Calculated properties

Within DFT (r2SCAN), ScCo$_{4}$P$_{2}$ in P4$_{2}$/mnm is found to have an energy of formation of -0.70 eV per atom.

Within r²SCAN+rVV10, Cs7Ag2Cl10 in I-4m2 (remark: the magnetic order is undecided) is found to have a net moment of 0.04 μB per atom.

Within DFT (r2SCAN), Rh$_{3}$Sn$_{2}$Ge$_{2}$ in I2$_{1}$3 is found to have an energy of formation of -0.12 eV per atom.

Within r²SCAN+rVV10, 2H-BaNiO3 in P63/mmc is found to have a density of 6.24 g/cm³ and a cohesive energy of 5.16 eV/atom.

LiTaNi2Sb2 in I-42d was studied in DFT (r2SCAN), where its calculated band gap equals 0.57 eV.

Ti$_{2}$S$_{3}$ in R$\bar{3}$c was studied in DFT (r2SCAN), where its volume equals 17.8 Å³ per atom.

Within r²SCAN+rVV10, Hg$_{5}$Te$_{2}$Br$_{12}$ in P1 is found to have a density of 5.86 g/cm³ and an energy above competing phases of 30 meV/atom.

Within hybrid DFT (HSE06), Li$_{2}$ZnCl$_{4}$ in I$\bar{4}$2m is found to have a calculated least direct gap of 6.41 eV.

Within DFT (r2SCAN), Tl2CuBrF3 in Aea2 (remark: the magnetic order is undecided) is found to have a largest atomic moment of 0.69 μB, a magnetisation of 0.00 T and a lead of parallel spins over the best other order of 0.0 meV per magnetic atom.

NiMnS2 in P63mc was studied in hybrid DFT (HSE06), where its largest atomic moment equals 4.37 μB, its magnetisation equals 0.55 T and its lead of parallel spins over the best other order equals 31 meV per magnetic atom.

AlSiP3 in Pnma was studied in DFT-PBE, where its density equals 2.73 g/cm³, its energy above competing phases equals 9 meV/atom and its cohesive energy equals 4.02 eV/atom.

Experimentally, NdRh3B (Pm-3m) has a saturation moment per atom of 0.46 μB (polycrystal, magnetization at 2 K in 120 kOe). NdRh3B in Pm-3m was studied in DFT (r2SCAN) (remark: 4f moments left out; the magnetic order is undecided), where its net moment equals 0.13 μB per atom.

Co$_{2}$IrPd$_{2}$ in I4/mmm was studied in DFT (r2SCAN), where its density equals 12.90 g/cm³, its energy above competing phases equals 36 meV/atom, its cohesive energy equals 4.93 eV/atom and its states at Fermi level equals 0.79 per eV per atom.

Cu$_{2}$Mn$_{3}$O$_{8}$ in C2/m (compare: mixture) was studied in PBEsol against the same mixture, where its energy in PBEsol above the mixture of its competing phases equals 24 meV per atom.

Within optB86b-vdW, Bi$_{4}$TeSe$_{5}$ in Pm is found to have a density of 7.53 g/cm³ and an energy above competing phases of 2 meV/atom.

Within DFT (r2SCAN), V$_{3}$C$_{2}$ in Cmcm is found to have a net moment of 0.00 μB per atom.

KTl$_{2}$Cl$_{6}$ in Fd$\bar{3}$m was studied in r²SCAN+rVV10, where its energy of formation equals -1.12 eV per atom.

Within DFT (r2SCAN), LiGdS2 in I41/amd is found to have a net moment of 0.00 μB per atom.

ScNbNi$_{2}$Si$_{2}$ in Pmn2$_{1}$ was studied in DFT (r2SCAN), where its density equals 6.18 g/cm³, its energy above competing phases equals 18 meV/atom, its cohesive energy equals 5.66 eV/atom and its states at Fermi level equals 0.20 per eV per atom.

Within hybrid DFT (HSE06), RbMn3O6 in C2/m is found to have a band gap by HSE06 of 2.63 eV.

CaCu$_{2}$ in Imma was studied in DFT (r2SCAN), where its density equals 5.09 g/cm³, its energy above competing phases equals 21 meV/atom, its cohesive energy equals 3.38 eV/atom and its states at Fermi level equals 0.36 per eV per atom.

Experiment gives Pb2Mn2CrO9 (P-1) a volume of 12.99 Å³/atom (diffraction). Pb$_{2}$Mn$_{2}$CrO$_{9}$ in P$\bar{1}$ was studied in r²SCAN+U, where its volume equals 13.1 Å³ per atom.

Within r²SCAN+rVV10, TaReTe$_{4}$ in Pc is found to have an energy of formation of -0.26 eV per atom.

Experiment gives LaSi2 (tetragonal, I41/amd) a band gap of 0 eV (a metal, no gap). Within DFT (r2SCAN), LaSi$_{2}$ in P6/mmm is found to have a calculated band gap of 0.00 eV.